DFT results

formula, symmetry, case, functional, remark, result, expt.
PbHgSe2, R3m, -, r2SCAN+D3(BJ), -, formation energy -0.25 eV/atom, -
Al2CS(11-20) surface, P3m1, 6.9-Å-thick slab, HSE06@PBE, -, theoretical smallest direct gap 2.490 eV, -
romarchite (SnO), -, "sheet, 2L", optB88-vdW, -, theoretical smallest direct gap 2.386 eV, bulk SnO (P4/nmm): smallest direct gap 2.5 eV
c-Si, -, -, GGA-PBE, -, volume 20.4 Å³/atom, "volume 20.02 Å³/atom (298 K, diffraction)"
ScGe2SbSe5, P3m1, "sheet, 2 layers", rev-vdW-DF2, doubtful, work function 6.40 eV, -
Ga3AsSb2(100) surface, I-4m2, 10.6-Å-thick slab, GGA-PBE, -, ionization potential 4.52 eV, -
HfTaSi2, P4/mmm, "neutral silicon vacancy defect (next to 4 Hf and 2 Ta), supercell size: 32 atoms", r²SCAN, -, mean outward shift of the defect site's first shell of neighbours 0.048 Å; largest shift of a host atom 0.145 Å, -
SrHfTaNbO8, Cm, -, GGA-PBE, -, electron effective mass 1.40 m_e, -
Li3BS3, Pnma, "Ge substituting for B, 1 in 4", GGA-PBEsol, -, lattice constant a 8.006 Å; lattice constant b 10.08 Å; lattice constant c 6.229 Å; mean distance from the doped site to its 3 nearest neighbours 2.242 Å; change in volume per atom 0.986 %, -
SnP3, R-3m, -, GGA-PBEsol, -, density of states within about 0.4 eV of the Fermi level 0.225 states/eV per atom, -
GaAlAs2, -, "(11-20) film, ~8 Å thick ({110} of the parent cubic lattice), outermost As replaced by P", GGA-PBE, -, ionization potential 5.30 eV, -
L12 LaSn3, Pm-3m, "neutral lanthanum self-interstitial, supercell size: 32 atoms", GGA-PBEsol, -, density of states within about 0.4 eV of the Fermi level 0.531 states/eV per atom, -
Mg2SSe(11-20) surface, R3m, 6.1-Å-thick slab, HSE06@PBE, -, theoretical smallest direct gap 3.828 eV, -
wurtzite InN(11-20) surface, P6_3mc, 7.1-Å-thick slab, GGA-PBEsol, -, surface energy 1.42 J/m2, -
Bi2Te3-type In2Te3, R-3m, -, PET-OMAD-S (machine-learned potential), -, volume 29.6 Å³/atom, In2Te3 (F-43m): volume 35.18 Å³/atom (diffraction)
MnP-type PdSi(010) surface, Pnma, 3.5-Å-thick slab, GGA-PBEsol, -, mean distance to the nearest neighbour 2.328 Å; distance between the film's outermost nuclei 1.456 Å; shortest distance between two atoms 2.328 Å, -
LaCuOSe(100) surface, P4/nmm, 4.0-Å-thick slab, HSE, -, theoretical smallest direct gap 2.078 eV, "bulk LaCuOSe (P4/nmm): band gap 2.8 eV (powder, diffuse reflectance absorption edge)"
NiSi, -, "(001) film, thickness ≈ 8 Å", GGA-PBE, -, density of states within about 0.2 eV of the Fermi level 0.435 states/eV per atom, -
Ge7SeTe6, R3, "neutral selenium-on-tellurium antisite defect (site 1 of 2), 28-atom supercell, referenced to the pure elements", SCAN, doubtful: it includes the strain energy of another functional's geometry, formation energy -0.22 eV, -
rocksalt NiO, -, -, LDA, doubtful, lattice constant a 4.048 Å; density 7.477 g/cm³; mean distance to the nearest neighbour 2.024 Å; shortest distance between two atoms 2.024 Å, "a = 4.17 Å (powder XRD), density 6.67 g/cm³ (bunsenite)"
PtTe, R-3m, "indium on the platinum site, 1 out of 14", PET-OMat-S (machine-learned potential), -, substitution energy 0.84 eV, -
Al5InN6(010) surface, C2/m, 13.3-Å-thick slab, GGA-PBEsol, -, mean distance to the nearest neighbour 1.984 Å; distance between the film's outermost nuclei 11.90 Å; shortest distance between two atoms 1.946 Å, -
SiO2(010) surface, Cc, 8.8-Å-thick slab, PBE0@PBE, -, theoretical smallest direct gap 4.342 eV, "bulk SiO2 (P42/mnm): optical gap 8.75 eV (single crystal, 290 K, optical absorption threshold)"
KO3Br, R3m, -, r²SCAN, -, lattice constant a 5.951 Å; lattice constant c 8.270 Å; density 3.279 g/cm³; mean distance to the nearest neighbour 1.907 Å; mean distance from Br to its 3 nearest neighbours 1.665 Å, "a = 6.014, c = 8.156 Å, density 3.27 g/cm³ (hexagonal, 298 K)"